First-principles data

[DFT-r2SCAN] Al4GeAs3 (space group P-43m): shear modulus = 10 GPa, Young's modulus = 27 GPa
[DFT-r2SCAN] PtCu7 intermetallic (space group Fm-3m): shear modulus = 67 GPa, Young's modulus = 178 GPa
[DFT-r2SCAN] cubic Laves phase LuCo2 (space group Fd-3m), spin-unpolarized: shear modulus = 61.5 GPa, Young's modulus = 164 GPa
[DFT-r2SCAN] HfZrAu4 (space group P4/mmm), no spin: shear modulus = 41.6 GPa, Young's modulus = 115 GPa
[r2SCAN+U] Th2S3-type Ti2O3 (space group Pnma): shear modulus = 131 GPa, Young's modulus = 321 GPa [observed: Ti2O3 (α-Al2O3 type, R-3c): shear modulus 94.51 GPa (296 K, Hill average of single-crystal constants, ultrasonic pulse)]
[r2SCAN+rVV10] BaGe2P2 (space group P4_2mc): shear modulus = 36 GPa, Young's modulus = 89 GPa
[DFT-PBEsol] NiOsTe4 (space group P21/c): shear modulus = 60 GPa, Young's modulus = 152 GPa
[DFT-r2SCAN] TbOCl (space group P4/nmm): shear modulus = 41 GPa, Young's modulus = 105 GPa
[DFT-r2SCAN] TiTc2Se (space group P4/nmm): shear modulus = 37 GPa, Young's modulus = 95 GPa
[DFT-r2SCAN] aluminum zirconium nitride AlZr8N7 (space group P6_3/mmc): shear modulus = 141 GPa, Young's modulus = 348 GPa
[DFT-r2SCAN] sodium nitride NaN3 (space group Pnnm): shear modulus = 13 GPa, Young's modulus = 33 GPa
[DFT-r2SCAN] MgGa2GeN4 (space group I-42m): shear modulus = 101 GPa, Young's modulus = 254 GPa
[DFT-PBEsol] neodymium magnesium oxide Nd2MgO3 (space group Immm): shear modulus = 85 GPa, Young's modulus = 211 GPa
[r2SCAN+U+rVV10] HT-LiCoO2: shear modulus = 109 GPa, Young's modulus = 269 GPa [observed: shear modulus 80 GPa (pulse-echo ultrasound), Young's modulus 198 GPa (pulse-echo ultrasound)]
[DFT-r2SCAN] BeSiS3 (space group P4_2/mnm): shear modulus = 32 GPa, Young's modulus = 79 GPa
[r2SCAN+rVV10] Cs2RbAg2GaS4 (space group P21/c): shear modulus = 8 GPa, Young's modulus = 21 GPa
[r2SCAN+U] gadolinium titanium oxide Gd2Ti2O7 (space group Fd-3m): shear modulus = 107 GPa, Young's modulus = 273 GPa
[DFT-r2SCAN] alpha-AgGaO2 (space group R-3m): shear modulus = 49 GPa, Young's modulus = 133 GPa
[DFT-r2SCAN] Sr2SiO4 (space group C2/c): shear modulus = 45 GPa, Young's modulus = 116 GPa
[r2SCAN+rVV10] magnesium tantalum nitride Mg2TaN2 (space group P6_3/mmc): shear modulus = 69 GPa, Young's modulus = 178 GPa
[DFT-r2SCAN] lanthanum platinum antimonide LaPtSb (space group F-43m): shear modulus = 28 GPa, Young's modulus = 75 GPa
[DFT-r2SCAN] Sr4PbO5 (space group C2/m): shear modulus = 55 GPa, Young's modulus = 139 GPa
[r2SCAN+rVV10] Zr2BeGeTe (space group P-6m2): shear modulus = 85 GPa, Young's modulus = 205 GPa
[DFT-r2SCAN] VCu5AgBe3 intermetallic (space group P4mm): shear modulus = 68 GPa, Young's modulus = 177 GPa